Cu2ZnGeS3Te (Cm), +1.5% shear strain between [001] and [010]; HSE06; nearest-neighbor distance averaged over all atoms 2.326 angstrom; shortest Cu nearest-neighbour distance 2.318 angstrom; longest Cu–neighbour distance in the first coordination sphere 2.578 angstrom
LaNi2In2B (P4/mmm); r²SCAN; lowest zone-centre optic mode frequency (negative when imaginary) -49.52 cm^-1
CaAuAs (P6_3mc); PET-OMAD-S (machine-learned potential); incompressibility 63 GPa
LaYInGa (P4mm); PBEsol; θD from elastic constants 231.4 K
Sr4BiMoH4 (Cmmm); PBEsol; ΔHf -0.15 eV atom⁻¹
Zr3Pt4As4 (I-42m), in the Zr3Pt4Sb4 lattice; r²SCAN; calculated electronic band gap 0.39 eV
NbCo2Ni (P4/mmm); LDA; magnetization M 0.17 μB/atom
MgZr3 (Pmm2); rev-vdW-DF2 (remark: doubtful: the average over energy may be far from the value at the Fermi level itself, and can even change the other way); electronic DOS in a window of about ±0.2 eV centered on the Fermi energy 1.140 states/eV per atom
Zr2Ag3Ge (Pmm2); HSE12s; electronic DOS in a window of about ±0.2 eV centered on the Fermi energy 0.331 states/eV per atom
CoTeI (Pmmn), at p = 2 GPa; LDA; electronic DOS in a window of about ±0.2 eV centered on the Fermi energy 0.564 states/eV per atom
Cu2CdGeS2Te2 (Fmm2); LAK (remark: doubtful); effective mass of electrons 0.29 m_e
Be4ZrTi (Immm), +1% biaxial strain in the (001) plane; HISS; calculated electronic band gap 0.00 eV
2H-VTe2; r2SCAN+rVV10; magnetization M 0.33 μB/atom
L12 TiAl3 (Pm-3m); PET-OMAD-S (machine-learned potential); volume per atom 15.4 Å³/atom
AlLa2Y (I-4m2); PBEsol; ρ0 × λ (∥ c) 13.97 10⁻¹⁶ Ω m²
Zr4Ti2AgIn (Pm); r²SCAN; ρ 6.966 g/cm³; nearest-neighbor distance averaged over all atoms 2.767 angstrom; length of lattice vector a 5.442 angstrom; unit cell dimension b 5.485 angstrom; lattice parameter c 5.457 angstrom; angle β between the conventional lattice vectors a and c 90.29 °
Ce3CrN (Pm-3m); PBEsol (remark: doubtful); ρ 7.469 g/cm³; nearest-neighbor distance averaged over all atoms 2.579 angstrom; length of lattice vector a 4.764 angstrom; average Cr-site bond length (12 nearest neighbors) 3.369 angstrom
pyrochlore Lu2V2O7 (Fd-3m), at p = 12 GPa; r2SCAN+SOC; electronic DOS in a window of about ±0.4 eV centered on the Fermi energy 0.226 states/eV per atom; largest single-site spin moment (m_max) 0.999 Bohr magnetons; magnitude of the largest atomic orbital magnetic moment 0.018 Bohr magnetons; vs experiment: Lu2V2O7 (Fd-3m) at ambient pressure: ordered moment = 0.95 μB (powder, for V, 5 K, SQUID saturation moment per V)
NaAlSi (P-6m2); HSE06; electronic DOS in a window of about ±0.2 eV centered on the Fermi energy 0.157 states/eV per atom; mean Fermi velocity ⟨vF⟩ 4.975 10⁵ m/s
MnFe2ZnN (P4/mmm); optB88-vdW; electronic DOS in a window of about ±0.2 eV centered on the Fermi energy 0.858 states/eV per atom; spin polarization near EF -26.79 %; largest single-site spin moment (m_max) 1.469 Bohr magnetons
LaNiAl4Ge2 (R-3m), -1% biaxial strain in the (0001) plane; PBEsol; calculated electronic band gap 0.00 eV
MgZn4Se3Te2 (R3m), +2% biaxial strain in the (0001) plane, other dimensions held; r2SCAN+rVV10; strain energy per atom 7.939 meV atom⁻¹; mean in-plane normal stress in the tension-positive convention 2.376 GPa
AuPd4In (P3m1), in the AuAg4In lattice; r²SCAN; basal-plane ρe-ph at room temperature 29.98 μΩ·cm; phonon resistivity ρph parallel to c at room temperature 45.50 μΩ·cm; electron-phonon coupling constant λ 0.476; electron mean free path (EMFP) at room temperature 4.677 nm
Pd2PtIn3 (P-3m1); PBEsol; electronic DOS in a window of about ±0.4 eV centered on the Fermi energy 0.357 states/eV per atom; Γ-point frequency of the computational cell's topmost phonon branch 153.2 cm^-1; mixing energy relative to PdIn and PtIn in the Pm-3m structure -14.44 meV atom⁻¹